| Crystal | Symmetry | Case | Method | Result | experiment |
|---|---|---|---|---|---|
| Cd31Be8TaTe40 | P1 | - | r2SCAN+rVV10 | ρ 5.80 g cm⁻³; signed distance to the hull of all other phases (positive above) 51 meV atom⁻¹; cohesion energy 2.71 eV atom⁻¹ | - |
| TiReB | P-62m | - | r²SCAN | compression modulus 271 GPa | - |
| Mo2Ni6P3 | Pmmn | - | r²SCAN | magnetization M 0.00 μB per atom | - |
| LaNi4Pt (010) surface | Cmmm | - | r²SCAN | surface energy per unit area 1.75 J/m2 | - |
| Au8Sn3 | R-3c | - | r²SCAN | volume 19.6 A^3/atom | - |
| K2CuVSe4 | Fddd | - | HSE06 | calculated minimum direct energy gap 2.10 eV | - |
| ScAlTe3 | Cmc21 | - | HSE06 | calculated minimum direct energy gap 1.33 eV; calculated electronic band gap Eg with SOC included 1.07 eV | - |
| Aurivillius-phase SrBi2Ta2O9 (311) surface | Cmc2_1 | - | r²SCAN | surface energy per unit area 1.01 J/m2 | - |
| marcasite CrSb2 | - | - | r²SCAN | maximum on-site magnetic moment 3.10 μB; magnetisation μ0M 0.00 T; magnitude of the spin polarization at the Fermi level 0.00 %; energy by which FM order is favored over the best competing order -71 meV per magnetic atom | ordered moment 1.9 μB (orthorhombic marcasite, for Cr, neutron diffraction); CrSb2 (I4/mcm): saturation moment per atom 0.4 μB (saturation moment) |
| HgTl6 | R-3 | - | r2SCAN+rVV10 | rigidity modulus 3 GPa; Young's modulus E 10 GPa | - |
| MgCd3(CO3)4 | R-3 | - | HSE06 | calculated electronic band gap 5.02 eV | - |
| AgCdInS3 | Cm | - | r²SCAN | magnetization M 0.00 μB per atom | - |
| SrTi2Nb2O6 | P4/mmm | - | r²SCAN | E_f -2.88 eV atom⁻¹ | - |
| ZnBe2Se3 | Cc | Cu on Be's site | r2SCAN, against HSE06's band edges | depth of the defect's deepest level from the nearer band edge 1.41 eV; Cu acceptor transition level relative to the VBM 1.41 eV | - |
| VZnAl2 | I4/mmm | - | r²SCAN | E_f -0.20 eV atom⁻¹ | - |
| C2S2F4 | Pbca | point defect Al_C | the study of a defect (r2SCAN+rVV10, against HSE06's band edges) | mid-gap defect formation energy in the most favourable chemical-potential limit 2.59 eV; formation energy of the defect on its preferred site (Fermi level at midgap, most favourable chemical potentials) 2.59 eV | - |
| Sr4Pd3Ge | Pmm2 | - | r²SCAN | calculated electronic band gap 0.00 eV | - |
| Ru5Ir4 (301) surface | I4/mmm | - | r²SCAN | surface energy per unit area 2.65 J/m2 | - |
| CaSbS2Br | Pnma | - | r2SCAN+rVV10 | E_f -1.34 eV atom⁻¹ | - |
| Janus SnSeS | - | - | HSE06 | calculated electronic band gap 1.62 eV | SnSeS (alloy, P-3m1): band gap 1.59 eV (nanostructure, diffuse reflectance) |
| Sc3InS6 | C2/c | - | r2SCAN+rVV10 | E_f -1.83 eV atom⁻¹ | - |
| Ga24SnSi7C8N24 | Cm | - | r2SCANh | E_f -0.56 eV atom⁻¹ | - |
| Ca2Ni12P7 | P-6 | - | r²SCAN | volume 12.2 A^3/atom | - |
| Ba3Nb5O15 | P4/mbm | - | r2SCAN+rVV10 | compression modulus 177 GPa | - |